cubic BaNbO3, double counting: following, kelvin: 600
functional: r2SCAN+DMFT at 600 K
share of the density of states projected onto magnetic ions at the poorer gap edge in dynamical mean-field theory (0 if there is no gap or a wide band sets it): 0.00 %

Ba3IrBi (space group Cmcm)
functional: r2SCAN+rVV10
ρ: 7.12 g/cm3
signed distance to the hull of all other phases (positive above): 123 meV/atom
atomisation energy per atom: 3.99 eV/atom

Co3P (021) surface (space group Cmcm)
functional: DFT-r2SCAN
surface energy per unit area: 2.01 J/m^2

PbTe2 (space group Pa-3)
functional: DFT-r2SCAN
formation enthalpy: -0.29 eV/atom

Mg2Hf3N5 (space group R-3m)
functional: phonons alone in r2SCAN, at 300 K
r2SCAN electron mean free path at 300 K: 3.0 nm

ZnCoS2 (space group P-4m2), (114) surface
functional: DFT-r2SCAN
surface energy per unit area: 0.71 J/m^2

InAl2As3 (space group Cmc2_1)
functional: r2SCANh
cell volume per atom: 24.4 Å³ per atom

KSbO(OH)4 (space group P4/m)
functional: G0W0@r2SCAN (with r2SCAN's spin-orbit coupling added)
theoretical minimum direct band gap (G0W0+SOC): 6.02 eV
theoretical direct QP gap minus fundamental QP gap (G_0W_0, SOC included): 0.71 eV

Zn4Si10O23F2 (space group C2), (201) surface
functional: DFT-r2SCAN
ionization energy: 7.39 eV

Be3SeS2 (space group Cc)
functional: DFT-HSE06
formation enthalpy: -1.10 eV/atom

HgZn3Te4 (210) surface (space group Pmn2_1)
functional: r2SCAN+rVV10
surface energy per unit area: 0.34 J/m^2

Rb3Zn4As4I (space group P4/mmm), (210) surface
functional: DFT-r2SCAN
work function: 3.99 eV

Li4MoO5 (space group P-1)
functional: r2SCAN+U
cell volume per atom: 8.8 Å³ per atom
experimental value: volume 8.91 Å³/atom (diffraction)

ZrAuGa (space group F-43m)
functional: DFT-r2SCAN
bulk modulus: 129 GPa

AlNbO3 (space group C2/m)
functional: DFT-r2SCAN
magnetic moment per atom: 0.00 μ_B/atom

Pb5Cu2Se6 (space group C2/m)
functional: DFT-HSE06
magnetic moment per atom: 0.00 μ_B/atom